Simulation summary

With r²SCAN, we obtain for tetragonal dimanganese boride a volume of 9 Å³/atom. In experiments on Mn2B (I4/mcm), the volume is 9.29 Å³/atom (diffraction).
With r2SCAN+U, we obtain for CaFeZrNbO<sub>7</sub> in C2/c a volume of 12 Å³/atom.
Calculations on Sc3Fe2Ge4 in P-1 with r²SCAN yield a volume of 17 Å³/atom.
Calculations on RbNiPdF<sub>6</sub> in C2 with r2SCAN+U yield a volume of 17 Å³/atom.
Calculations on TlCdPuCl6 in P-31c with r2SCAN+rVV10 yield a volume of 31 Å³/atom.
Calculations on C<sub>11</sub>H<sub>12</sub>F<sub>3</sub>NO<sub>2</sub> in P2<sub>1</sub> with r2SCAN+rVV10 yield a volume of 9 Å³/atom.
Calculations on Tl2Ca2US6 in No. 12 with r2SCAN+rVV10 yield a volume of 28 Å³/atom.
With r2SCAN+rVV10, we obtain for NaAgPb<sub>2</sub>Cl<sub>6</sub> in R3 a volume of 27 Å³/atom.
With r2SCAN+rVV10, we obtain for Cs<sub>2</sub>AgGaCl<sub>6</sub> in Fm-3m a volume of 26 Å³/atom.
Calculations on MgNi6Ga5 in Cmmm with r²SCAN yield a volume of 12 Å³/atom.
Calculations on Fr2KYBr6 in Fm-3m with r2SCAN+rVV10 yield a volume of 40 Å³/atom.
With r²SCAN, we obtain for Ni<sub>7</sub>Ir in Fm-3m a volume of 11 Å³/atom.
Calculations on TiMo<sub>2</sub>Ga<sub>2</sub> in P4/mbm with r²SCAN yield a volume of 15 Å³/atom.
Calculations on ZrTaO4 in I41md with r²SCAN yield a volume of 12 Å³/atom.
Calculations on Mg<sub>3</sub>PdPt<sub>12</sub> in P4/mmm with r²SCAN yield a volume of 15 Å³/atom.
With r2SCAN+rVV10, we obtain for CsAgCu<sub>2</sub>Se<sub>2</sub> in C2/m a volume of 30 Å³/atom.